Calculated properties

Compound; Space group; Case; Method; Remark; Result; experiment
KNa2P (010) surface; Pmmn, #59; 6.4 Å thick film; DFT-HSE06; -; calculated smallest direct gap 0.917 eV; -
ScPt2Si (110) surface; Cmcm, #63; 3.4 Å thick film; mBEEF; -; work function 2.96 eV; -
Zr2B; C2/m, #12; -; rSCAN; -; density of states within about 0.4 eV of the Fermi level 0.690 states/eV per atom; -
Ga2NP; P-4m2, #115; neutral vacant nitrogen site, 32 atoms per supercell, pure elements as reference; PET-OMat-S (machine-learned potential); -; defect formation energy 2.28 eV; -
Nb2WSi4Ge2; C2, #5; -; PET-OMAD-S (machine-learned potential); -; "transverse speed of sound in a polycrystal 3.864 km/s; elastic Debye temperature 521.9 K"; -
IrCoGa2; Fm-3m, #225; neutral hydrogen interstitial, 32-site supercell; DFT-r2SCAN; -; "density of states within about 0.4 eV of the Fermi level 0.353 states/eV per atom; spin polarisation near the Fermi level 14.83 %; largest spin moment on one atom 1.153 μB"; -
Ta2V3W; R-3m, #166; neutral antisite vanadium on the tungsten sublattice, 24 atoms per supercell, pure elements as reference; PET-MAD-S 1.6 (machine-learned potential); -; defect formation energy 0.06 eV; -
calcium thiosilicate; Ama2, #40; neutral antisite silicon on the sulfur sublattice (5-fold site), 28-site supercell; DFT-PBEsol; -; calculated gap between filled and empty levels 0.393 eV; -
Ti2VSn (110) surface; P4/mmm, #123; 7.0 Å thick film; DFT-HSE06; doubtful: it includes the strain energy of another functional's geometry; surface energy 1.79 J/m²; -
Co2NiAl3 (11-20) surface; P3m1, #156; 6.7 Å thick film; PET-OMat-S (machine-learned potential); -; surface energy 1.50 J/m²; -
Fe5Ir4; I4/mmm, #139; -; MACE-MPA-0 (machine-learned potential); not the ground state; volume 13.1 Å³ per atom; -
PdTl2 (101) surface; I4/mcm, #140; 6.5 Å thick film; r²SCAN+SOC; -; work function 3.97 eV; -
BaZn2Al5 (100) surface; Immm, #71; 10.6 Å thick film; DFT-HSE06; -; density of states within about 0.2 eV of the Fermi level 0.317 states/eV per atom; -
YMnAu4; P4/mmm, #123; -; MACE-MPA-0 (machine-learned potential); -; lowest optical phonon at the zone centre (negative if imaginary) 49.09 cm⁻¹; -
NiCu2Al; I-4m2, #119; -; DFT-PBEsol; -; elastic Debye temperature 417.6 K; -
Mg3Y4Bi (11-20) surface; R-3m, #166; 8.0 Å thick film; DFT-r2SCAN; -; surface energy 0.89 J/m²; -
strontium; Im-3m, #229; -; PET-OMAD-S (machine-learned potential); -; volume 51.1 Å³ per atom; Sr (Fm-3m): volume 56.32 Å³/atom (diffraction)
In2Al3P2As3; Imm2; (100) surface, 6.1 Å film; DFT-HSE06; -; calculated band gap 0.85 eV; -
Au6Cu; P4/mmm, #123; neutral vacant gold site (8-fold site), 28-atom simulation cell, Cu-rich chemical potentials; DFT-PBEsol; -; defect formation energy 1.18 eV; -
In3O4; I41/amd, #141; tin dopant on an indium site (4-fold site), 1-in-12 replacement; BEEF-vdW; doubtful: it includes the strain energy of another functional's geometry; substitution energy 0.03 eV; -
Nb4W3; Fmmm, #69; -; DFT-PBEsol; doubtful: it relaxed to a cell whose proportions differ from the given one's by over 8%; density of states within about 0.4 eV of the Fermi level 0.780 states/eV per atom; -
NbRhCoGa; I-4m2; neutral Co-on-Nb antisite, 32-atom cell, from the pure elements; DFT-PBEsol; -; defect formation energy 1.22 eV; -
Ca3TaN3 (001) surface; Cmcm, #63; 5.1 Å thick film; DFT-HSE06; -; ionization potential 3.44 eV; -
BiAsSe3; R3m, #160; isolated sheet, 1 layer thick; rVV10; -; ionization potential 5.91 eV; -
Fe2Ni7; P-62m, #189; copper dopant on an iron site, 1-in-6 replacement; DFT-PBEsol; -; "lattice constant a 6.744 Å; lattice constant c 2.434 Å; mean distance from the doped site to its 11 nearest neighbours 2.450 Å; change in volume per atom 0.032 %"; -
Ba2Pd3AuSn4; P-4m2; neutral Sn vacancy (site 1 of 3), 30-atom cell; r²SCAN+D3(BJ); -; density of states within about 0.4 eV of the Fermi level 0.536 states/eV per atom; -
Cu10In5B5Se18Br2; P1, #1; intermediate pair; CAM-B3LYP; -; "calculated widest gap near the Fermi level 3.773 eV; calculated gap between filled and empty levels 3.773 eV"; -
Cs10AgAuO4Te2; I4/mmm; -; DFT-r2SCAN; doubtful; hole mass (harmonic mean over directions) 1.933 m_e; -
YPSe4; P-1, #2; isolated sheet, 2-layer-thick film; r²SCAN+D3(BJ)-ATM; doubtful; hole mass (harmonic mean over directions) 1.812 m_e; -
RbCrSe2; R-3m, #166; neutral chromium self-interstitial, 28-site supercell; DFT-r2SCAN; -; largest shift of a host atom 0.854 Å; -
TiSn3S3Se5; Pm; sheet, 1 layer; r²SCAN+D3(BJ); -; cleavage energy 0.31 J/m²; -
MgLa2CoC; P4/mmm, #123; phosphorus dopant on a carbon site, 1-in-6 replacement; r²SCAN+rVV10; -; density of states within about 0.4 eV of the Fermi level 0.674 states/eV per atom; -